Computed values

1. L12 Ni3Cu: r²SCAN shear modulus μ 88 GPa, Young modulus 231 GPa
2. ScMnSi (#189), (10-10) facet: r²SCAN surface formation energy 1.83 J/m2
3. KNa2Sb (#225): a fit to the RPA's screening (on r2SCAN's bands) range-separation parameter of the model dielectric function 1.05 Å⁻¹
4. CoSn2O2F3 (#7): r2SCAN+U+rVV10 crystal density 5.52 g/cm³, E_compound − E_competing phases 67 meV/atom
5. CoGaGe2 (#166): r²SCAN E_f -0.01 eV per atom
6. YMoSbO7 (P-1): r2SCAN+rVV10 V/N 14.5 Å^3/atom
7. MgFe4O5 (#2): r2SCAN+U V/N 10.1 Å^3/atom
8. Mo2O3 (molybdenum(III) oxide) (#167): r²SCAN E_f -1.87 eV per atom
9. BiO2 (C2/c): r²SCAN V/N 14.3 Å^3/atom [expt.: volume 13.98 Å³/atom (diffraction)]
10. CuAuSe (#88): r2SCAN+rVV10 crystal density 8.29 g/cm³, E_compound − E_competing phases 263 meV/atom, cohesive energy 3.41 eV per atom
11. Ti4CN (#14): r²SCAN compression modulus 205 GPa
12. FeS2 (iron(II) disulfide) (#122), (103) facet: r2SCAN+rVV10 surface formation energy 0.08 J/m2